First-principles data

HSEsol run on In4S3Se3 [Cm, No. 8], neutral indium vacancy (V_In) (site 1 of 4), 30-atom cell finished: calculated widest band gap in the vicinity of the Fermi level = 0.881 eV, calculated HOMO-LUMO gap = 0.881 eV, net spin magnetic moment per cell = 1 Bohr magnetons, largest single-site spin moment (m_max) = 0.367 Bohr magnetons
r2SCAN run on L12 Ir3V, tantalum replacing vanadium (Ta_V), 1 in 8 finished: mean density of states in a window of roughly ±0.4 eV centred on E_F = 0.532 states/eV per atom
HSE06 run on ScMnGe [P-62m] finished: net magnetic moment μ = 1.2 Bohr magnetons per atom
HSE06 run on Ge9C, (010) film, about 8 Å thick finished: calculated VBM–CBM gap = 0.4 eV
PBEsol run on (110)-oriented RhLaBa2O6 surface [Fm-3m, No. 225], 6.0 Å film finished: IP = 3.6 eV
vdW-DF2 run on CuTl2AsO4 [P21, No. 4], silicon replacing arsenic (Si_As), 1 in 4 finished: net spin magnetic moment per cell = 1.002 Bohr magnetons, largest single-site spin moment (m_max) = 0.362 Bohr magnetons
HSE06 run on Ni2BaP2O8 [R-3, No. 148], germanium replacing phosphorus (Ge_P), 1 in 8 (remark: not the ground state; doubtful: it includes the strain energy of another functional's geometry) finished: substitution energy E_sub = 5.8 eV
r2SCAN run on ilmenite-type VCuO3 [R-3, No. 148], bismuth replacing vanadium (Bi_V), 1 in 8 finished: lattice parameter a = 5.053 angstrom, unit-cell edge length c = 13.92 angstrom, mean dopant-site bond length (CN = 3) = 2.206 angstrom, atomic volume change ΔΩ/Ω_0 = 4.096 %
PBEsol run on Bi2AlSe4 [Pbam, No. 55] finished: formation energy = -0.4 eV per atom
r2SCAN run on neodymium oxysulfide (Nd2O2S) [P-3m1, No. 164] (remark: doubtful: the cell isn't fully relaxed) finished: atomic volume = 18 Å^3/atom [experimental value: volume 18.31 Å³/atom (diffraction)]
r2SCAN run on Ti4BTe2 [I4/m, No. 87], neutral tellurium vacancy (V_Te), 28-atom cell finished: mean outward relaxation of the nearest neighbours around the defect = -0.024 angstrom, displacement d_max of the most displaced host atom = 0.234 angstrom
HISS run on (110)-oriented WLuBa2O6 surface [Fm-3m, No. 225], 11.7 Å film finished: mean density of states in a window of roughly ±0.2 eV centred on E_F = 0.234 states/eV per atom
HSE06 run on (100)-oriented Al3ZnTi2 surface [Cmmm, No. 65], 7.7 Å film finished: calculated VBM–CBM gap = 0.0 eV
PET-MAD-S 1.6 (machine-learned potential) run on SnPb3Te3S [Cm, No. 8] finished: bulk modulus B = 26 GPa
r2SCAN run on CaInB2O6 [R-3], Si substituting for In, 1 in 4 finished: substitution energy E_sub = -4.0 eV
PBEsol run on (100)-oriented Cr2Zr3N5 surface [C2/m, No. 12], 8.8 Å film finished: net magnetic moment μ = 0.6 Bohr magnetons per atom
SOGGA run on Nb2Cr [I4/mmm], neutral Nb-on-Cr antisite, 27-atom cell, Cr-rich (remark: doubtful: it includes the strain energy of another functional's geometry) finished: E_form = -0.2 eV
r2SCAN run on BaAu4As2 [C2/m], (100) surface, 4.0 Å film finished: ⟨d_NN⟩ = 2.659 angstrom, film thickness (nucleus to nucleus) = 2.695 angstrom, shortest interatomic distance = 2.479 angstrom
MEAM (force field) run on Co3Fe [I4/mmm, No. 139] finished: bulk modulus B = 212 GPa
r2SCAN run on Zr6N5 [C2/m, No. 12] finished: mean density of states in a window of roughly ±0.4 eV centred on E_F = 0.359 states/eV per atom
LDA run on AlCo6Ta [P-6m2, No. 187], neutral antisite aluminum on the cobalt sublattice (Al_Co) (site 2 of 2), 24-atom cell, from the pure elements (remark: doubtful: it includes the strain energy of another functional's geometry) finished: E_form = -1.1 eV
PBEsol run on Zn3Mg5O8 [R-3m, No. 166], copper replacing magnesium (Cu_Mg) (site 2 of 3), 20% Cu finished: net spin magnetic moment per cell = 1 Bohr magnetons, largest single-site spin moment (m_max) = 0.589 Bohr magnetons
r2SCAN run on BaZnP2O7 [P-1], Rb substituting for Ba, 1 in 4 finished: lattice parameter a = 5.317 angstrom, unit-cell edge length b = 7.370 angstrom, unit-cell edge length c = 7.694 angstrom, mean dopant-site bond length (CN = 10) = 2.984 angstrom, atomic volume change ΔΩ/Ω_0 = 1.461 %
PBEsol run on (100)-oriented NiCaSb2 surface [P4/nmm, No. 129], 10.8 Å film finished: work function φ = 4.1 eV
PBEsol run on Ba6PN2 [P-1, No. 2] (remark: doubtful: it relaxed to a cell whose proportions differ from the given one's by over 8%) finished: mean density of states in a window of roughly ±0.4 eV centred on E_F = 0.645 states/eV per atom
LDA run on MoP [I41md] finished: mean density of states in a window of roughly ±0.2 eV centred on E_F = 0.613 states/eV per atom, average v_F = 3.937 10⁵ m/s
TPSS run on Al7Ni4CoPt2 [Pm, No. 6] (remark: doubtful: it includes the strain energy of another functional's geometry) finished: formation energy = -0.7 eV per atom
r2SCAN+rVV10 run on Pd3CdO4 [Pm-3n, No. 223], neutral interstitial cadmium (Cd_i), 32-atom cell, from the pure elements finished: E_form = 4.7 eV
PBEsol run on Y4ScAlO9 [P21/c] finished: mean bond length at the Al site for 4-fold coordination = 1.768 angstrom, mean bond length at the Sc site for 4-fold coordination = 1.938 angstrom
r2SCAN run on Ga4InBAs6 [P-4m2, No. 115], neutral antisite boron on the arsenic sublattice (B_As) (next to 2 Ga and 2 In), 24-atom cell finished: mean outward relaxation of the nearest neighbours around the defect = -0.310 angstrom, displacement d_max of the most displaced host atom = 0.335 angstrom
r2SCAN run on (111)-oriented Al2Ir6B surface [Fm-3m, No. 225], 13.6 Å film finished: ⟨d_NN⟩ = 2.188 angstrom, film thickness (nucleus to nucleus) = 11.24 angstrom, shortest interatomic distance = 2.005 angstrom
HISS run on (100)-oriented AuNiBaP surface [P4/nmm, No. 129], 5.8 Å film finished: mean density of states in a window of roughly ±0.2 eV centred on E_F = 0.261 states/eV per atom